First-principles data

| Crystal | Symmetry | Case | Functional | Remark | Result | lab value |
|---|---|---|---|---|---|---|
| Pt2Ga | Pnma | - | DFT-r2SCAN | - | crystal density 17.09 g/cm3; energy above the lowest-energy combination of other phases -12 meV/atom; cohesive energy E_c 5.31 eV atom⁻¹; density of states at the Fermi level 0.36 per eV per atom | - |
| TlRh3O6 | P-1 | - | DFT-r2SCAN | - | average volume per atom 13 A^3/atom | - |
| LaOBr | I4/mmm | - | DFT-HSE06 | - | theoretical band-gap energy 5.7 eV | LaOBr (P4/nmm): optical gap = 5.35 eV (powder, diffuse reflectance edge) |
| Ti2GeMo(PO4)6 | R3 | - | r2SCAN+U+rVV10 | - | average volume per atom 13 A^3/atom | - |
| LiY2FeO6 | P21/c | - | r2SCAN+rVV10 | - | total magnetic moment per atom 0.0 μ_B/atom | - |
| (NO2)8(ClF6)(PF6)7 | Cmmm | - | HSE06+D3 | - | average volume per atom 13 A^3/atom | - |
| Sc12Co6In | Im-3 | elements: metals | DFT-r2SCAN | another defect is cheaper | lowest E_f (antisite pair) 2.23 eV | - |
| NaPaSb2 | R-3m | - | r2SCAN+rVV10 | - | total magnetic moment per atom 0.0 μ_B/atom | - |
| Ta5C3N3 (001) | C2/m | - | DFT-r2SCAN | - | surface energy 1.4 J/m2 | - |
| perovskite GdGaO3 | - | - | DFT-r2SCAN | without LO-TO splitting | top zone-centre optical mode 671 cm^-1 | - |
| Y2Ni2O7 | Fd-3m | ion: Cu, by: interstitial, directions: 1 | r2SCAN (on a learned potential's structures, which DFT didn't relax again where its forces were small, with any size correction from that potential's own relaxations) | - | interstitial Cu migration barrier along the lowest-energy path 2.89 eV | - |
| Na3Ti3Mo4Si4N16 | P-3m1 | - | DFT-r2SCAN | - | total magnetic moment per atom 0.0 μ_B/atom | - |
| La3IrO6 | P2_1/c | - | DFT-HSE06 | - | formation energy per atom -2.7 eV atom⁻¹ | - |
| Sc2PtAs | Cmcm | - | DFT-r2SCAN | - | formation energy per atom -1.3 eV atom⁻¹ | - |
| CuSi2P3 | Cc | - | DFT-r2SCAN | - | crystal density 3.30 g/cm3; energy above the lowest-energy combination of other phases -100 meV/atom; cohesive energy E_c 4.17 eV atom⁻¹ | - |
| argyrodite Ag8GeS6 (210) | - | - | DFT-r2SCAN | perhaps lowered by a distortion | surface energy 0.4 J/m2 | - |
| MnSe2O7 | C2/c | - | r2SCAN+U+rVV10 | - | bulk modulus B_0 27 GPa | - |
| ScBO3 | Cmcm | - | DFT-r2SCAN | - | bulk modulus B_0 196 GPa | ScBO3 (R-3c): bulk modulus = 166 GPa (synchrotron powder XRD in a diamond anvil cell at room temperature) |
| SnO2 (100) | Pbcn | - | PET-MAD, on structures that it relaxed and DFT didn't | on (100), next to O and Sn | E_ads(dissociated H2, adjacent fragments, MLIP//MLIP) -1.10 eV | - |
| Li2Mn2O7 | C2/c | - | r2SCAN+rVV10 | - | crystal density 2.87 g/cm3; energy above the lowest-energy combination of other phases 227 meV/atom; cohesive energy E_c 4.35 eV atom⁻¹ | - |
| HfZr2Se2 | I4/mmm | - | r2SCAN+rVV10 | - | theoretical band-gap energy 0.0 eV | - |
| Ce2Ni4Al3 (111) | Cmce | NM calculation | DFT-r2SCAN | - | work function φ 2.9 eV | - |
| ZnF2 | Fm-3m | - | DFT-r2SCAN | - | average volume per atom 10 A^3/atom | ZnF2 (P42/mnm): volume = 11.56 Å³/atom (293 K, diffraction) |
| LiPaO3 | Cmcm | - | r2SCAN+rVV10 | - | crystal density 8.37 g/cm3; energy above the lowest-energy combination of other phases -39 meV/atom; cohesive energy E_c 6.86 eV atom⁻¹ | - |
| Ac3Cu4Si4 | Immm | - | DFT-PBEsol | - | crystal density 7.87 g/cm3; density of states at the Fermi level 0.44 per eV per atom | - |
| Rb2ZnBeFeTe4 | C2/c | - | r2SCAN+rVV10 | - | crystal density 4.92 g/cm3; energy above the lowest-energy combination of other phases 23 meV/atom; cohesive energy E_c 3.15 eV atom⁻¹ | - |
| K6YZr4Se10 | P-1 | - | r2SCAN+rVV10 | - | bulk modulus B_0 42 GPa | - |
| Be2GeSiAs4 | Cc | - | r2SCAN+rVV10 | - | formation energy per atom -0.3 eV atom⁻¹ | - |
| NbMoNi3Si | R3m | - | DFT-r2SCAN | - | mean E_vac for a set of vacancies 2.33 eV | - |
| LaGd | P6_3/mmc | - | DFT-r2SCAN | - | average volume per atom 36 A^3/atom | - |
| CsZnAmSe2S | Cmcm | - | DFT-r2SCAN | - | formation energy per atom -1.5 eV atom⁻¹ | - |
| KPtGa2 | P2_1/c | - | r2SCAN+rVV10 | - | bulk modulus B_0 43 GPa | - |